Q: What does PET-MAD-S 1.6 (machine-learned potential) give for Mg2SiO4 (dimagnesium silicate) in Cmc21, orthorhombic (at a pressure of 15 GPa)?
A: The volume per atom is 8 A^3/atom.
Experiment gives Mg2SiO4 (Pnma) at ambient pressure a volume of 10.37 Å³/atom (diffraction).

Q: What does r2SCAN give for BiNbO4 in P2/c (on the lattice of InNbO4)?
A: The theoretical E_gap is 2.4 eV.
Experiment gives unstrained BiNbO4 (phase not stated) a band gap of 2.6 eV.

Q: What does HSE06 give for RbKNb2O6 in R3m, rhombohedral?
A: The theoretical minimum direct band gap is 3.857 eV.

Q: What does HSE06 give for Li3VO4 (trilithium vanadate) in I-42m, tetragonal?
A: The softest optical mode frequency at q = 0 (negative if unstable) is 248.4 1/cm.

Task: estimate the AFQMC result for LiGaS2 in I-42d.
Answer: E_coh per atom 3.884 eV/atom

Q: What does PBEsol give for CaHN in Pnma, orthorhombic?
A: The hole effective mass m_h* harmonically averaged over directions is 0.619 mₑ, the G_VRH is 41.84 GPa, the Hill-averaged Young's modulus is 103.5 GPa, the ν_H is 0.237 and the polycrystalline longitudinal elastic wave velocity v_l is 6.633 km s⁻¹.

Task: estimate the r2SCAN result for InAl3BSb5 in R3m, rhombohedral.
Answer: theoretical density 4.774 g cm⁻³, nearest-neighbor distance averaged over all atoms 2.580 Å, cell length a 4.298 Å, lattice constant c 53.20 Å and mean first-shell distance ⟨R⟩ for the Sb site 2.644 Å

Q: What does GAM give for RuCuAl2 in Cmmm, orthorhombic?
A: The mean density of states in a window of roughly ±0.2 eV centred on E_F is 0.392 states/eV per atom.

Task: estimate the PBEsol result for CdHg3SeTe3 in R3m, rhombohedral.
Answer: softest optical mode frequency at q = 0 (negative if unstable) 15.29 1/cm, directionally averaged lattice thermal conductivity κ_L at room temperature 0.715 W m-1 K-1, lattice thermal conductivity κ_⊥ (normal to c) at room temperature 0.681 W m-1 K-1, lattice thermal conductivity in the c direction at room temperature 0.782 W m-1 K-1 and average lattice thermal conductivity of the isotopically pure crystal at room temperature 0.716 W m-1 K-1

Q: What does r2SCAN give for ZrNiSi in P63mc, hexagonal (at the lattice parameters of TiNiSi)?
A: The ρλ along the c-axis is 45.40 10⁻¹⁶ Ω m².

Q: What does GFN1-xTB (tight binding) give for Ga4P2AsSb in P3m1, trigonal (+1% uniaxial strain parallel to [1-100])?
A: The E_strained − E_unstrained is 0.538 meV atom⁻¹ and the σ (uniaxial, tension positive) is 0.764 GPa.

Task: estimate the GFN1-xTB (tight binding) result for Si (elemental silicon) in Ia-3, cubic.
Answer: volume per atom 20 A^3/atom
Experiment gives it a volume of 18.26 Å³/atom (diffraction).

Q: What does AM05 give for W2Cr3Fe in Amm2, orthorhombic?
A: The total magnetic moment per atom is 0.4 μB/atom.

Task: estimate the rVV10 result for Cd2SnGeBr8 in P-1, triclinic.
Answer: CBM effective mass 0.49 mₑ

Task: estimate the r2SCAN result for Eu2PdPtGe6 in Amm2, orthorhombic.
Answer: formation energy -0.7 eV/atom

Task: estimate the DD-r²SCANH result for TlInCl3 in R3, rhombohedral.
Answer: theoretical E_gap 3.6 eV

Q: What does GW (G₀W₀@r²SCAN) give for MgZn3S2Te2 in C2, monoclinic (-0.8% uniaxial strain parallel to [100])?
A: The theoretical minimum direct band gap is 2.960 eV.

Q: What does LDA give for Rb3YCl6 in R-3, rhombohedral?
A: The volume per atom is 32 A^3/atom.

Q: What does HSEsol give for Pt2Cu5Ni in I4/mmm, tetragonal (+2% isotropic strain within the (100) plane)?
A: The volume per atom is 12 A^3/atom.

Task: estimate the PBEsol result for Sr2Zn2GeSn in P-6m2.
Answer: mean density of states in a window of roughly ±0.2 eV centred on E_F 0.291 states/eV per atom, G_VRH 32.05 GPa, Hill-averaged Young's modulus 77.96 GPa, elastic stiffness constant C11 112.0 GPa, elastic stiffness constant C12 27.84 GPa and elastic stiffness constant C13 28.30 GPa

Task: estimate the r2SCAN result for rhombohedral nickel subselenide in R32, rhombohedral.
Answer: theoretical density 7.463 g cm⁻³, nearest-neighbor distance averaged over all atoms 2.358 Å, cell length a 5.978 Å, lattice constant c 7.203 Å and avg. NN distance at the Ni site (8 neighbors) 2.463 Å
As measured, it has a density of 7.287 g/cm³ (rhombohedral, X-ray density) and a = 6.028, c = 7.249 Å (single crystal, single-crystal X-ray diffraction).

Q: What does PBEsol give for BaAl4Ge2Si in P4/mmm?
A: The incompressibility is 49 GPa.

Task: estimate the PBEsol result for Ti6HfNb2In3 in Cmmm.
Answer: polycrystalline longitudinal elastic wave velocity v_l 4.757 km s⁻¹, shear sound speed (polycrystalline) 2.370 km s⁻¹ and Debye temperature from elastic constants 301.6 K

Task: estimate the PBEsol result for Ca3S2BrCl in Cm, monoclinic (remark: doubtful).
Answer: hole effective mass m_h* harmonically averaged over directions 0.897 mₑ